Compound & Symmetry & Case & Functional & Result & experiment \\
\hline
PdSe2 & P63/mmc & - & rVV10 & cell volume per atom 21.9 Å^3/atom & PdSe2 (Pbca): volume 21.20 Å³/atom (diffraction) \\
NbRu₂Al & Fm3̄m, cubic & - & DFT-LDA & DOS near E_F (about ±0.2 eV) 0.079 states/eV per atom & - \\
AuSbPCl & P3m1, trigonal & - & PBE+D3(BJ) & cell volume per atom 23.9 Å^3/atom & - \\
Ga7Te10 & R32 & at 4 GPa & r2SCAN meta-GGA & (V − V_0)/V_0 -11.77 % & - \\